Within SevenNet-l3i5 (machine-learned potential), GeSiS4 (space group I-4, #82) (biaxially strained by -1% in the (001) plane) is found to have an E_strained − E_unstrained of 0.284 meV per atom and a mean in-plane normal stress in the tension-positive convention of -0.190 GPa. Within WC, zinc-blende aluminum antimonide (remark: without LO-TO splitting) is found to have an ω_max(Γ) of 318 cm⁻¹. Experiment gives it a highest zone-centre phonon of 319 cm⁻¹ (infrared reststrahlen reflectivity). NaFe2O3 (space group P-3m1, #164) was studied in MACE-MPA-0 (machine-learned potential) (remark: not the ground state), where its mean atomic volume equals 11.2 Å3/atom. Measurements on it find a volume of 10.42 Å³/atom (diffraction). Within SevenNet-l3i5 (machine-learned potential), zinc-blende GaSb (space group F-43m) (+2% biaxial strain in the (001) plane) is found to have a mean atomic volume of 30.1 Å3/atom.